Calculated properties

crystal  space group  case  method  remark  ω_max(Γ) [cm-1]  measured
PbCuPF  P4/mmm  -  PET-MAD-S 1.6 (machine-learned potential)  without LO-TO splitting  363  -
trigonal LiAlS2  #156  +1.5% biaxial strain in the (0001) plane  PET-OMat-S (machine-learned potential)  without LO-TO splitting  555  -
Al2CO  P-6m2  -  SevenNet-0 (machine-learned potential)  without LO-TO splitting  756  -
hexagonal MgS  #186  -  DFT (PBE)  without LO-TO splitting  409  MgS (Fm-3m): highest zone-centre phonon = 240 cm⁻¹ (infrared spectroscopy)
tetragonal NaGdGa6  #123  -  MACE-MPA-0 (machine-learned potential)  without LO-TO splitting  229  -
CdHgSTe  P3m1  -0.5% biaxial strain in the (0001) plane  Stillinger-Weber (force field)  without LO-TO splitting  331  -
GaAl2SbAs2  I-4m2  at 6 GPa  DFT (PBE)  without LO-TO splitting  388  -
MoSSe  P-6m2  -  PBE+D3(BJ)  without LO-TO splitting  456  MoSSe (P3m1): highest zone-centre phonon = 442 cm⁻¹ (film, 1 layer, 10 K, Raman)
θ-TaN  #187  -  DFT (PBEsol)  without LO-TO splitting  554  -
hexagonal WSSe  #187  -0.8% biaxial strain in the (0001) plane  GFN1-xTB (tight binding)  without LO-TO splitting  449  WSSe (Janus 2H-type monolayer, P3m1): highest zone-centre phonon = 420 cm⁻¹ (monolayer, 298 K, Raman)
GaS  -  2D slab, on the lattice of GaSe  rSCAN  without LO-TO splitting  341  -
In3Sn  C2/m  -  DFT (r2SCAN)  without LO-TO splitting  103  -